* PbSnCl6 in R3: PET-OMat-S+D3(BJ) (machine-learned potential) average volume per atom 29.4 Å^3/atom
* ordered GaAs0.4Sb0.6 in R3m, (0001) biaxial strain, ε = +1%: SevenNet-l3i5+D3(BJ) (machine-learned potential) average volume per atom 26.1 Å^3/atom
* thortveitite-type Mg2P2O7, (001) biaxial strain, ε = -1.6%: GGA-PBEsol average volume per atom 10.5 Å^3/atom [experimental value: unstrained Mg2P2O7 (C2/m): volume = 10.69 Å³/atom (diffraction)]
* HfZnO3 in R32, under uniaxial strain of +2.25% in the [0001] direction: SevenNet-l3i5 (machine-learned potential) average volume per atom 12.2 Å^3/atom
* PtNi2 in Immm: GGA-PBEsol average volume per atom 12.1 Å^3/atom
* K3Ca2Cl7 in I4/mmm: GGA-PBEsol average volume per atom 30.5 Å^3/atom
* OsSbS in P21/c, +1.5% uniaxial strain along [100]: GGA-PBEsol average volume per atom 18.5 Å^3/atom
* Cs3BrI2 in P4/mmm, (001) biaxial strain, ε = +1%: MACE-MPA-0 (machine-learned potential) average volume per atom 48.7 Å^3/atom
* LaNO4 in I4_1/amd: GGA-PBE average volume per atom 12.6 Å^3/atom
* LiAgCu in Imma: GGA-PBEsol average volume per atom 15.8 Å^3/atom
* ScTe2Sb3Se in R3m, (10-10) biaxial strain, ε = -3%: PET-OMat-S (machine-learned potential) average volume per atom 28.9 Å^3/atom
* Mg2Mn2Ni11In7 in C2/m: GGA-PBE average volume per atom 15.1 Å^3/atom
* TiCo3Al2 in P-3m1: PET-OMat-S (machine-learned potential) average volume per atom 12.1 Å^3/atom
* Ta2O5 in Cmmm, (100) biaxial strain, ε = +1%: r2SCAN+rVV10 average volume per atom 14.0 Å^3/atom [experimental value: unstrained Ta2O5 (Pmmm): volume = 12.73 Å³/atom (diffraction)]
* SiGe in Cm: PET-OMat-S (machine-learned potential) average volume per atom 22.0 Å^3/atom
* LaPt5 in P6/mmm: GGA-PBEsol average volume per atom 18.3 Å^3/atom [experimental value: volume = 18.42 Å³/atom (diffraction)]
* SiGe5 in I-4m2: GFN1-xTB (tight binding) average volume per atom 23.9 Å^3/atom
* Sc3AlO6 in Cm, under uniaxial strain of +0.8% in the [010] direction: rigid-ion Morse (force field) average volume per atom 11.4 Å^3/atom
* Ba2Ag2CSe in P-6m2, under 1.5 GPa: GGA-PBEsol average volume per atom 23.7 Å^3/atom
* hexagonal NiTe, under uniaxial strain of -3% in the [0001] direction: PET-OMat-S (machine-learned potential) average volume per atom 18.2 Å^3/atom [experimental value: unstrained NiTe (P63/mmc): volume = 18.45 Å³/atom (diffraction)]
* Bi2Te3-type In2Te3: r2SCAN+D4 average volume per atom 31.1 Å^3/atom [experimental value: In2Te3 (F-43m): volume = 35.18 Å³/atom (diffraction)]
* bcc Au: LDA average volume per atom 16.9 Å^3/atom [experimental value: Au (Fm-3m): volume = 16.96 Å³/atom (diffraction)]
* NaAg2SbS4 in I-42m: GGA-PBE average volume per atom 26.0 Å^3/atom
* tetragonal BaTiO3, (100) biaxial strain, ε = +3%: SevenNet-0 (machine-learned potential) average volume per atom 14.1 Å^3/atom [experimental value: unstrained BaTiO3 (P4mm): volume = 12.86 Å³/atom (diffraction)]